Calculated properties

In the lab, Sn (Fd-3m) shows a C11 of 69 GPa (cubic, single crystal), a C12 of 29.3 GPa (inelastic neutron scattering) and a C44 of 32 GPa (inelastic neutron scattering data). In the lab, Sn (tetragonal (white tin), I41/amd) shows a Young's modulus of 53 GPa. In the lab, Sn (tetragonal, I41/amd) shows a shear modulus of 20.4 GPa (polycrystal).
Q: What does GGA-PBEsol give for α-tin?
A: The density of states within about 0.2 eV of the Fermi level is 0.070 states/eV per atom, the shear modulus (Hill average) is 21.94 GPa, the Young's modulus (Hill average) is 56.04 GPa, the elastic constant C11 is 62.33 GPa, the elastic constant C12 is 31.75 GPa and the elastic constant C44 is 27.94 GPa.

Q: What does optB88-vdW give for LaZn5 (P6/mmm)?
A: The density of states within about 0.2 eV of the Fermi level is 0.413 states/eV per atom.

Task: estimate the GGA-PBEsol result for B2 cobalt aluminide (Pm3̄m, #221).
Answer: density of states within about 0.2 eV of the Fermi level 0.420 states/eV per atom, mean Fermi velocity 3.210 10⁵ m/s, Drude plasma energy (mean over directions) 4.021 eV and resistivity times mean free path, ρλ (mean over directions) 17.12 10⁻¹⁶ Ω m²

Task: estimate the GGA-PBEsol result for YC2 (P6/mmm).
Answer: density of states within about 0.2 eV of the Fermi level 0.405 states/eV per atom

Task: estimate the r2SCAN meta-GGA result for CaF2-type PtGa₂ ((110)-plane biaxial strain: -3%).
Answer: density of states within about 0.2 eV of the Fermi level 0.348 states/eV per atom, mean Fermi velocity 11.28 10⁵ m/s and mean in-plane stress, positive in tension -5.229 GPa

Task: estimate the r2SCAN meta-GGA result for In₂NP (R3m, #160).
Answer: density of states within about 0.2 eV of the Fermi level 0.099 states/eV per atom

Experiment gives MgCNi3 (Pm-3m) at ambient pressure a plasma energy of 2.11 eV (polycrystal, 300 K, Drude-Lorentz fit to infrared conductivity).
Task: estimate the GGA-PBEsol result for antiperovskite MgCNi₃ (at 6 gigapascals).
Answer: density of states within about 0.2 eV of the Fermi level 0.850 states/eV per atom, Drude plasma energy (mean over directions) 3.437 eV and resistivity times mean free path, ρλ (mean over directions) 10.84 10⁻¹⁶ Ω m²

Q: What does r2SCAN meta-GGA give for B2 ScAu?
A: The density of states within about 0.2 eV of the Fermi level is 0.614 states/eV per atom and the mean Fermi velocity is 6.151 10⁵ m/s.

Q: What does GGA-PBEsol give for PtMg (P2₁3, #198)?
A: The density of states within about 0.2 eV of the Fermi level is 0.380 states/eV per atom.

Task: estimate the GGA-PBEsol result for diyttrium carbide (R3̄m, #166) (at 6 gigapascals).
Answer: density of states within about 0.2 eV of the Fermi level 0.919 states/eV per atom, mean Fermi velocity 2.366 10⁵ m/s, Drude plasma energy (mean over directions) 2.863 eV, Drude plasma energy (in the basal plane) 3.135 eV, Drude plasma energy (along c) 2.223 eV and resistivity times mean free path, ρλ (mean over directions) 15.98 10⁻¹⁶ Ω m²

Q: What does GGA-PBEsol give for beta1-NiZn (P4/mmm, #123)?
A: The density of states within about 0.2 eV of the Fermi level is 0.297 states/eV per atom, the mean Fermi velocity is 7.242 10⁵ m/s, the shear modulus (Hill average) is 71.15 GPa, the Young's modulus (Hill average) is 187.7 GPa, the elastic constant C11 is 260.6 GPa and the elastic constant C12 is 100.9 GPa.

Task: estimate the PBE+SOC result for TiRuPtSi₂ (I4̄m2, #119) (using the ZrRuPtSi₂ cell parameters).
Answer: density of states within about 0.2 eV of the Fermi level 0.546 states/eV per atom